Calculations on AsGeO7Sb in P-1 with r2SCAN+rVV10 yield a formation energy per atom of -1.53 eV atom⁻¹.

With r²SCAN, we obtain for N8Na8SrW2Zn(11-2) surface in C2 (remark: perhaps lowered by a distortion) a specific surface energy of 0.79 J m-2.

With HSE06, we obtain for K2CdGeSe4 in I-42m a calculated band-gap energy of 2.66 eV.

With r²SCAN, we obtain for HfN3Sm2 in C2/c a bulk modulus K of 185 GPa.

Calculations on GaHfSb in P4/nmm with r2SCAN+rVV10 yield a bulk modulus K of 101 GPa.

With r²SCAN, we obtain for LaNbO4 in I41/amd a mass density of 4.96 g/cc and a cohesive energy (E_coh) of 6.97 eV atom⁻¹. In the lab, LaNbO4 (monoclinic, C2/c) shows a density of 5.906 g/cm³ (powder, X-ray density, XRD unit cell).

With r2SCAN+rVV10, we obtain for O7Sn2Ta2 in C2/c a formation energy per atom of -2.54 eV atom⁻¹.

Calculations on C3TiW2 in P6_3/mmc with PBEsol yield a magnetic moment of 0.00 μ_B/atom.

Calculations on Hf3ZrNi4 in Imm2 with r²SCAN yield a formation energy per atom of -0.49 eV atom⁻¹.

With r2SCAN+rVV10, we obtain for Zn3Sn2Ge5P6 in I-43m a cell volume per atom of 21.8 Å³/atom.

Calculations on SeSi5Zr4 in Cmcm with r²SCAN yield a crystal elongation from the Wulff construction of 1.16, a flatness of the Wulff construction of 4.88, a percentage area of the main crystallographic form in the equilibrium habit of 72 %, a mean surface energy of the equilibrium morphology of 0.64 J m-2, an energy of formation for a particle 5 nanometres in size of -0.803 eV atom⁻¹ and a sphericity (Wulff construction) of 0.61.

Calculations on N8Ta2Ti5(0001) surface in R-3m with r²SCAN yield a specific surface energy of 0.63 J m-2.

Calculations on the neutral O vacancy in AlLuO3 in Pnma (O-rich) with HSE06 yield an energy of formation of 6.81 eV.

With r2SCAN+rVV10, we obtain for Al5As3S3 in P3m1 a cell volume per atom of 21.5 Å³/atom.

Calculations on K3Sr5Ge4Ta4O24 in P-6m2 with r²SCAN yield a bulk modulus K of 176 GPa.

With DD-r2SCANH with spin-orbit coupling, we obtain for Na2Se4ZnZr in Cm a calculated band-gap energy of 1.51 eV.

With r²SCAN, we obtain for Fe2RuHg in P42/mcm a modulus of rigidity of 38 GPa and a modulus of elasticity in tension of 106 GPa.

Calculations on BOTi2 in P-6m2 with r²SCAN yield a cell volume per atom of 10.2 Å³/atom.

Calculations on Mg4O32PbSn3Te2Zn14 in C2 with HSE06 yield a calculated band-gap energy of 3.04 eV.

With r²SCAN, we obtain for LuO6ScSr3(11-20) surface in R-3c a specific surface energy of 0.97 J m-2.

With r²SCAN, we obtain for Ba6Ti3Te2O18 in Imm2 an energy relative to competing phases of 21 meV/atom.

With HSE06, we obtain for K3AlTe3 in P21/c a calculated band-gap energy of 3.21 eV.

Calculations on Ag2SbTb5(511) surface in Fmmm with r2SCAN+rVV10 yield a specific surface energy of 1.23 J m-2.

Calculations on La2Na2O10SiV2 in I4/mmm with r²SCAN yield a formation energy per atom of -2.97 eV atom⁻¹.

Calculations on Al4O9V2 in P-3c1 with r2SCAN+U yield a formation energy per atom of -3.07 eV atom⁻¹.

Calculations on Ba2SrMg2Cu2P4 in P-3m1 with HSE06 yield a cell volume per atom of 23.4 Å³/atom.

Calculations on LiTcO4 in P-1 with HSE06 yield a calculated smallest direct band-gap energy Eg,dir of 4.81 eV.

With r2SCAN+U, we obtain for CoLa2O6Sn in P2_1/c a modulus of rigidity of 64 GPa and a modulus of elasticity in tension of 168 GPa.

With band alignment in G0W0 (on r2SCAN's bands), we obtain for Cl4HgLi2(010) surface in Cmmm (remark: about 0.6 eV less on a face of like energy) a G0W0 ionization potential of 8.44 eV and an EA (G0W0, most stable surface) of 3.83 eV.

Calculations on Ag4Cd5Cs in P4/nmm with r2SCAN+rVV10 yield a formation energy per atom of -0.02 eV atom⁻¹.

Calculations on Ge4Y3(021) surface in Cmcm with r2SCAN+rVV10 yield a specific surface energy of 1.22 J m-2.

Calculations on delafossite CuGaO2 in R-3m with HSE06 yield a cell volume per atom of 11.0 Å³/atom. In experiments on it, the volume is 11.32 Å³/atom (diffraction).